Simulation summary

According to GFN1-xTB (tight binding), ordered Sn0.5Ge0.5 (F-43m) (remark: without LO-TO splitting) has a highest zone-center phonon of 226 cm⁻¹.
According to MACE-MPA-0 (machine-learned potential), ordered Hf0.5Zr0.25Ti0.25O2 (Cmmm) has a formation energy of -3.50 eV per atom.
At the GGA-PBEsol level, CsPbI3 (P4/mbm) (-4.5% biaxial strain in the (001) plane, other dimensions held) shows a mean distance to the nearest neighbour of 3.215 Å, a shortest distance from Pb to its first shell of neighbours of 3.052 Å and a longest distance from Pb to its first shell of neighbours of 3.185 Å.
At the SCAN level, Ba3ZrTi2O9 (P4mm) (-2% biaxial strain in the (001) plane) shows a volume of 13.3 Å³ per atom.
At the GGA-PBE level, TaHfC2 (P-6m2) shows a density of states within about 0.4 eV of the Fermi level of 0.376 states/eV per atom.
According to vdW-DF-cx, GaVCGe (P3m1) has a calculated band gap of 0.00 eV.
At the HSE06@PBE level, ordered Sn0.5Ge0.5O2 (I4_1/a) shows a calculated band gap of 2.95 eV.
At the GGA-PBEsol level, LiCu3O2 (R-3m) shows an elastic constant C13 of 83.72 GPa, an elastic constant C33 of 112.8 GPa, an elastic constant C44 of 9.54 GPa, a Poisson's ratio (Hill average) of 0.456, a longitudinal speed of sound in a polycrystal of 4.585 km/s and a transverse speed of sound in a polycrystal of 1.299 km/s.
According to LDA (VWN), ZnGeN2 (P-6m2) has a density of states within about 0.2 eV of the Fermi level of 0.385 states/eV per atom and a mean Fermi velocity of 3.399 10⁵ m/s.
According to GGA-PBEsol, VMnB (Fmmm) (same cell size and shape as NbMnB) has a calculated band gap of 0.00 eV.
According to GGA-PBE, Si3Ge2Sn (Imm2) (biaxially strained by -0.5% in the (001) plane) has a lattice constant a of 4.041 Å, a lattice constant b of 4.047 Å, a lattice constant c of 17.36 Å, a density of 4.074 g/cm³, a mean distance to the nearest neighbour of 2.454 Å and a shortest distance from Sn to its first shell of neighbours of 2.577 Å.
According to GGA-PBEsol, Hf4ZrS2Se8 (P-3m1) (remark: doubtful: it includes the strain energy of another functional's geometry) has a formation energy of -1.42 eV per atom.
According to GGA-PBEsol, RuCo3Si8 (C2/m) (at 4.5 GPa) has a density of states within about 0.4 eV of the Fermi level of 0.390 states/eV per atom.
According to WC, NbMoV2O8 (Pmmm) has a density of states within about 0.4 eV of the Fermi level of 0.556 states/eV per atom, a spin polarisation near the Fermi level of 51.56 % and a largest spin moment on one atom of 1.457 μB.
According to HSE06@PBE, ordered CdS0.5Se0.5 (P3m1) (biaxially strained by +0.75% in the (11-20) plane) has a calculated smallest direct gap of 1.513 eV.
At the PBE+U level, EuAu3Al7 (R-3c) shows a magnetic moment of 0.65 μB per atom.
According to r²SCAN, Fe5Ni (P-6m2) (remark: not the ground state) has a magnetic moment of 2.30 μB per atom.
According to SevenNet-l3i5 (machine-learned potential), Ir5Ni3Ge4 (Pmm2) (remark: doubtful: it relaxed to a cell whose proportions differ from the given one's by over 8%; without LO-TO splitting) has a highest zone-center phonon of 272 cm⁻¹.
According to r²SCAN, ordered Ba0.5Sr0.5TiO3 (P4/mmm) (applied [110]–[001] shear of +1.5%) (remark: doubtful: the result may have an error that comes from the set-up or the analysis) has an electron effective mass of 0.64 electron masses.
According to GGA-PBE, ordered Sc0.5In0.5N (P4/nmm) has a volume of 12.3 Å³ per atom.
At the GGA-PBEsol level, sarcopside-type Ni3P2O8 (ε_[010] = +2%, uniaxial) shows a uniaxial stress, positive in tension of 3.607 GPa.
At the GGA-PBE level, Fe2CoNi (P4/mmm) (biaxially strained by +0.5% in the (001) plane) shows a density of states within about 0.2 eV of the Fermi level of 1.197 states/eV per atom, a spin polarisation near the Fermi level of -72.93 %, a largest spin moment on one atom of 2.822 μB, an energy relative to the unstrained cell of 0.235 meV/atom and a mean in-plane stress, positive in tension of 0.593 GPa.
According to RPBE, Y3Sc2InN6 (Cm) (+3% shear strain between [100] and [010]) has a hole mass (harmonic mean over directions) of 0.694 m_e.
According to GGA-PBEsol, Na6CS (Pmmm) (under 3 GPa pressure) has a density of states within about 0.2 eV of the Fermi level of 0.295 states/eV per atom.
According to GW (G0W0@PBE), 2H delafossite CuGaO2 has a calculated band gap of 2.16 eV. Measurements on CuGaO2 (phase not stated) find an optical gap of 3.6 eV (direct absorption edge, at F and L points).
According to GGA-PBEsol, SrAl4 (I4/mmm) (biaxially strained by -0.8% in the (100) plane) has a density of states within about 0.2 eV of the Fermi level of 0.255 states/eV per atom, an energy relative to the unstrained cell of 0.783 meV/atom and a mean in-plane stress, positive in tension of -0.777 GPa.
At the PET-OMat-S (machine-learned potential) level, GaAlNP (P3m1) shows a volume of 15.4 Å³ per atom.
According to CHGNet 0.3.0 (machine-learned potential), ordered Mg0.25Cd0.75MnO2 (P3m1) (remark: not the ground state) has a shear modulus (Hill average) of 18.34 GPa, a Young's modulus (Hill average) of 50.81 GPa, an elastic constant C11 of 99.98 GPa, an elastic constant C12 of 62.84 GPa, an elastic constant C13 of 59.88 GPa and an elastic constant C33 of 99.00 GPa.
At the PET-OMAD-S (machine-learned potential) level, Ge3As4 (P63/m) shows a bulk modulus of 37 GPa.
At the LDA level, SrNbO3 (Pm-3m) shows a density of 5.979 g/cm³, a mean distance to the nearest neighbour of 2.160 Å, a lattice constant a of 3.989 Å and a mean distance from the Nb site to its 6 nearest neighbours of 1.994 Å. Experimentally, it has a = 4.02 Å (cubic perovskite).
According to LAK, InVTe4 (P21/m) (spins ferromagnetic) has a density of states within about 0.4 eV of the Fermi level of 0.480 states/eV per atom, a spin polarisation near the Fermi level of 23.23 % and a largest spin moment on one atom of 1.753 μB.
At the PBE+U level, ordered Mg0.5Zn0.5Co2O4 (F-43m) shows a calculated smallest direct gap of 1.937 eV.